Calculated properties

ordered InP0.8Sb0.2 [No. 8] by EV93 → theoretical largest spacing between adjacent energy levels near the Fermi level 0.534 eV, theoretical gap between the highest occupied and lowest unoccupied levels 0.534 eV
ordered Ge0.5Si0.5O2 [No. 47], neutral Si vacancy (site 2 of 2), simulation box of 48 atoms by DD-RSH-CAM → theoretical largest spacing between adjacent energy levels near the Fermi level 2.900 eV, theoretical gap between the highest occupied and lowest unoccupied levels 1.687 eV, total spin magnetic moment of the cell 4 μ_B, maximum local spin moment 0.788 μ_B
Mg2CdZn2Se5 [No. 1], neutral Mg vacancy (site 2 of 2), simulation box of 30 atoms by PBEsol (remark: doubtful: the moment doesn't fit the electron count, so bands are partly filled on this k-mesh) → theoretical largest spacing between adjacent energy levels near the Fermi level 1.049 eV, theoretical gap between the highest occupied and lowest unoccupied levels 0.000 eV
calcium metasilicate-walstromite, Bi substituting for Si (site 1 of 3), 1 in every 6 substituted by TPSSh → theoretical largest spacing between adjacent energy levels near the Fermi level 3.776 eV, theoretical gap between the highest occupied and lowest unoccupied levels 1.268 eV, total spin magnetic moment of the cell 1 μ_B, maximum local spin moment 0.285 μ_B
barium tetrafluorobromate [No. 82], neutral F vacancy (site 1 of 4), simulation box of 44 atoms by r2SCAN → theoretical largest spacing between adjacent energy levels near the Fermi level 2.212 eV, theoretical gap between the highest occupied and lowest unoccupied levels 1.519 eV
tetragonal silicon disulfide [No. 122], Ir substituting for Si, 1 in every 8 substituted by DD-r2SCANH → theoretical largest spacing between adjacent energy levels near the Fermi level 1.281 eV, total spin magnetic moment of the cell 1 μ_B, maximum local spin moment 0.566 μ_B
petedunnite (CaZnSi2O6) [No. 15] by HSE06 → theoretical largest spacing between adjacent energy levels near the Fermi level 6.150 eV, theoretical gap between the highest occupied and lowest unoccupied levels 6.150 eV
Fe4TiSi3 [No. 123] by B1WC → theoretical largest spacing between adjacent energy levels near the Fermi level 0.891 eV, theoretical gap between the highest occupied and lowest unoccupied levels 0.891 eV
BaCu3InS4 [Ama2], Bi substituting for S (site 1 of 3), 1 in 16 by HSE06 → theoretical largest spacing between adjacent energy levels near the Fermi level 1.285 eV, theoretical gap between the highest occupied and lowest unoccupied levels 0.000 eV; vs measured: undoped BaCu3InS4 (Ama2): band gap = 2.02 eV (UV-vis diffuse reflectance)
delafossite copper gallium oxide by HSE06 → theoretical largest spacing between adjacent energy levels near the Fermi level 2.422 eV, theoretical gap between the highest occupied and lowest unoccupied levels 2.422 eV; vs measured: band gap = 2.55 eV (powder, optical absorption)
In2GeSiO7 [No. 8], neutral Si antisite on the Ge site, simulation box of 44 atoms by HSE06 → theoretical largest spacing between adjacent energy levels near the Fermi level 4.327 eV, theoretical gap between the highest occupied and lowest unoccupied levels 4.327 eV
zinc silicate-II, Ti substituting for Si, 1 in every 4 substituted by r2SCAN → theoretical largest spacing between adjacent energy levels near the Fermi level 3.473 eV, theoretical gap between the highest occupied and lowest unoccupied levels 3.473 eV; vs measured: undoped Zn2SiO4 (willemite, R-3): band gap = 5.4 eV
Pb3SeTe2 [No. 2], neutral Pb vacancy (next to 3 Se and 3 Te), simulation box of 24 atoms by PBEsol → theoretical largest spacing between adjacent energy levels near the Fermi level 0.608 eV, theoretical gap between the highest occupied and lowest unoccupied levels 0.000 eV
BiAsSe3 [No. 160], Sb substituting for As, 1 in every 7 substituted by LDA (remark: doubtful: the cells may differ in a second way, such as a distortion that only some of them made, so their differences needn't come from the stated change) → theoretical largest spacing between adjacent energy levels near the Fermi level 0.531 eV, theoretical gap between the highest occupied and lowest unoccupied levels 0.531 eV
Ag2CdSiS4 [No. 31], Ta substituting for Cd, 1 in every 4 substituted by HSE06 → theoretical largest spacing between adjacent energy levels near the Fermi level 1.496 eV, theoretical gap between the highest occupied and lowest unoccupied levels 0.115 eV, total spin magnetic moment of the cell 1 μ_B, maximum local spin moment 0.285 μ_B; vs measured: undoped Ag2CdSiS4 (Pmn21): band gap = 2.56 eV (powder, diffuse reflectance)
ordered Ga0.75Al0.25Sb [No. 115] by r2SCAN+D4 → theoretical largest spacing between adjacent energy levels near the Fermi level 0.732 eV, theoretical gap between the highest occupied and lowest unoccupied levels 0.732 eV